Simulation summary

Crystal	Space group	Case	Method	Remark	Calculated band-gap energy [eV]	measured
Al2NCl	-	sheet, +3% biaxial strain in its plane	HSE06+D3(BJ)	-	3.49	-
MgZnO2	Pmc21	+2% uniaxial strain along [100], other dimensions held	PBE0@PBE	-	4.50	Mg0.5Zn0.5O (alloy): band gap = 4.5 eV (film, metastable solid solution)
monoclinic TaBiBa2O6	-	(001) biaxial strain, ε = +1%	PBE0@PBE	-	4.41	TaBiBa2O6 (R-3): band gap = 3.2 eV (film, 40 nm, optical absorption)
normal spinel cobalt gallate	-	-	HSE06	not the ground state	3.32	optical gap = 3.55 eV (single crystal, melt-grown bulk, ellipsometry)
indium(III) oxide	R-3, rhombohedral	-	HSE06@PBE	-	2.66	In2O3 (cubic, Ia-3): band gap = 2.8 eV
Ti2GeSi3	C222, orthorhombic	uniaxially strained by +0.75% along [001]	PBEsol	-	0.00	-
ScBN2	P3m1, trigonal	-	PBEsol	-	1.91	-
InB5N6	P-62m	-	HSE06@PBE	-	4.66	-
SnMg2SiN4	C2, monoclinic	at p = 4 GPa	HSE06@PBE	-	3.60	-
GaInAsSb	Pmm2, orthorhombic	(001) biaxial strain, ε = +3%	BLYP	-	0.00	-
layered RhLiO2	-	-	WC	-	1.39	-
Fe2P-type barium chloride	-	uniaxially strained by -3% along [0001]	PBE0@PBE	-	6.44	-
InGaN2	P3m1, trigonal	at p = 0.5 GPa	PBE	-	0.22	In0.5Ga0.5N (alloy, wurtzite, P63mc): band gap = 1.75 eV (film, 295 K, optical absorption)
MnCo2Fe3	P-3m1, trigonal	biaxially strained by +1.5% in the (0001) plane, cell otherwise fixed	PBEsol	-	0.00	-
Mo3WS8	Pmm2, orthorhombic	lattice fixed to that of WMo3Se8	PBE	-	0.46	-
Cr2CN	P-6m2, hexagonal	uniaxially strained by -4.5% along [0001]	PBE	-	0.00	-
lanthanum copper oxyselenide	P4/nmm, tetragonal	-	GW (G₀W₀@PBE)	-	2.49	band gap = 2.8 eV (direct)
hexagonal WO3	P6/mmm	at 1.5 GPa	HSE06	-	1.72	WO3 (P6/mmm): band gap = 2.81 eV (nanostructure, UV-vis diffuse reflectance)
AlBN2	P-3m1, trigonal	-	r²SCAN	-	2.68	-
OsCaO2Se	P4/mmm, tetragonal	-	PBE	-	0.00	-
h-BN	P63/mmc	at 4.5 GPa	GFN1-xTB (tight binding)	-	2.55	BN (hexagonal, P63/mmc) at ambient pressure: band gap = 6.4 eV (approximate)
SbNbC2	-	sheet, in-plane uniaxial ε = +1.2%, ⊥ shortest lattice translation	HSE06@PBE	-	1.33	-
AlB3N4	Pmm2, orthorhombic	at p = 3 GPa	PBE0@PBE	-	4.25	-
rutile tin dioxide	P42/mnm, tetragonal	uniaxially strained by -0.8% along [001]	HSE06	-	2.89	unstrained SnO2 (tetragonal, P42/mnm): band gap = 3.6 eV
ilmenite-type MnGeO3	R-3	-1.2% uniaxial strain along [0001]	revTPSS	-	1.21	-
InLi7O4	C2/m	-	HSE03	-	1.29	-
TaSi3C2Ge2	P3m1, trigonal	-	r2SCAN+rVV10	-	0.00	-
SnCdCu2	P-6m2, hexagonal	biaxially strained by +2.4% in the (11-20) plane, cell otherwise fixed	PW91	-	0.00	-
Ba2ZrTiO6	P4mm	-	GW (G₀W₀@PBEsol)	-	4.03	Ba2ZrTiO6 (alloy, Pm-3m): band gap = 3.3 eV (diffuse reflectance)
Mo2TaSc	P2/m, monoclinic	(001) biaxial strain, ε = +2%	LDA	-	0.00	-
bismuth antimonide	R3m, rhombohedral	-	rSCAN	doubtful: the gap is so narrow that the bands may be crossed or inverted	0.02	-
In2ZnSiO6	R-3, rhombohedral	biaxially strained by +3% in the (0001) plane, cell otherwise fixed	PBE	-	1.16	-